When AlBrSe (Pca2$_1$, orthorhombic) is calculated with r2SCAN+rVV10, the maximum phonon frequency ω$_{max}$ at the Gamma point (no NAC) is 445 cm-1, the phonon frequency ω of the strongest Raman-active mode with 120 < ω < 400 cm⁻¹ is 148 cm-1, the Raman efficiency of the most intense line between 120 and 400 cm⁻¹ is 588.3 10⁻⁹ per cm and steradian, the combined scattering efficiency of all Raman peaks from 120 to 400 cm⁻¹ (longitudinal optical phonons omitted) is 721.9 10⁻⁹ per cm and steradian and the integrated intensity of the strongest Raman peak between 120 and 400 cm⁻¹ relative to the whole spectrum is 53 %.
We ran r2SCAN+rVV10 on K2(N3)Cl (R-3m) and found that its maximum phonon frequency ω$_{max}$ at the Gamma point (no NAC) is 2168 cm-1, its phonon frequency ω of the strongest Raman-active mode with 120 < ω < 400 cm⁻¹ is 149 cm-1, its Raman efficiency of the most intense line between 120 and 400 cm⁻¹ is 149.9 10⁻⁹ per cm and steradian, its combined scattering efficiency of all Raman peaks from 120 to 400 cm⁻¹ (longitudinal optical phonons omitted) is 150.8 10⁻⁹ per cm and steradian and its integrated intensity of the strongest Raman peak between 120 and 400 cm⁻¹ relative to the whole spectrum is 19 %.
We ran r2SCAN+rVV10 on Ac$_2$LiO$_6$P (P2/c, monoclinic) and found that its maximum phonon frequency ω$_{max}$ at the Gamma point (no NAC) is 1118 cm-1, its phonon frequency ω of the strongest Raman-active mode with 120 < ω < 400 cm⁻¹ is 310 cm-1, its Raman efficiency of the most intense line between 120 and 400 cm⁻¹ is 41.4 10⁻⁹ per cm and steradian, its combined scattering efficiency of all Raman peaks from 120 to 400 cm⁻¹ (longitudinal optical phonons omitted) is 61.4 10⁻⁹ per cm and steradian and its integrated intensity of the strongest Raman peak between 120 and 400 cm⁻¹ relative to the whole spectrum is 18 %.
We ran r²SCAN on HV$_2$ (P-4m2, tetragonal) and found that its maximum phonon frequency ω$_{max}$ at the Gamma point (no NAC) is 1576 cm-1, its min. optical phonon freq. is 265 cm-1 and its ν(H) for oscillation in unison with its own images is 1429 cm-1.
When AsBrO (Pbcm, orthorhombic) is calculated with r2SCAN+rVV10, the maximum phonon frequency ω$_{max}$ at the Gamma point (no NAC) is 751 cm-1, the phonon frequency ω of the strongest Raman-active mode with 120 < ω < 400 cm⁻¹ is 239 cm-1, the Raman efficiency of the most intense line between 120 and 400 cm⁻¹ is 1519.2 10⁻⁹ per cm and steradian, the combined scattering efficiency of all Raman peaks from 120 to 400 cm⁻¹ (longitudinal optical phonons omitted) is 1687.2 10⁻⁹ per cm and steradian and the integrated intensity of the strongest Raman peak between 120 and 400 cm⁻¹ relative to the whole spectrum is 34 %.
When H$_6$IrLaNa (F-43m, cubic) is calculated with r²SCAN, the maximum phonon frequency ω$_{max}$ at the Gamma point (no NAC) is 1832 cm-1, the min. optical phonon freq. is 124 cm-1 and the ν(H) for oscillation in unison with its own images is 1144 cm-1.
When BaNi$_2$P$_4$ (Immm, orthorhombic) is calculated with r²SCAN, the maximum phonon frequency ω$_{max}$ at the Gamma point (no NAC) is 459 cm-1, the min. optical phonon freq. is 85 cm-1 and the root-mean-square vibrational frequency is 265 cm-1.
We ran r²SCAN on HgWO4 (C2/c) and found that its maximum phonon frequency ω$_{max}$ at the Gamma point (no NAC) is 938 cm-1, its phonon frequency ω of the strongest Raman-active mode with 120 < ω < 400 cm⁻¹ is 189 cm-1, its Raman efficiency of the most intense line between 120 and 400 cm⁻¹ is 279.7 10⁻⁹ per cm and steradian, its combined scattering efficiency of all Raman peaks from 120 to 400 cm⁻¹ (longitudinal optical phonons omitted) is 988.5 10⁻⁹ per cm and steradian and its integrated intensity of the strongest Raman peak between 120 and 400 cm⁻¹ relative to the whole spectrum is 10 %. Measurements on HgWO4 (C2/c) find a highest zone-centre phonon of 924 cm⁻¹ (powder, Raman scattering at ambient pressure).